First-principles data

## ZnGaGeN₃ (space group P2), no spin
HSE06 hybrid DFT results
calculated band gap: 2.08 eV
lab value: ZnGaGeN3 (alloy, P63mc): band gap 3.03 eV (diffuse reflectance)

## K₂Ge₂O₃ (space group I2₁3)
HSE06 hybrid DFT results
calculated band gap: 2.47 eV

## zinc antimonite (space group P2₁/c)
HSE06 hybrid DFT results
calculated band gap: 3.21 eV

## SrGe₂As₂ (space group R-3m)
HSE06 hybrid DFT results
calculated band gap: 0.11 eV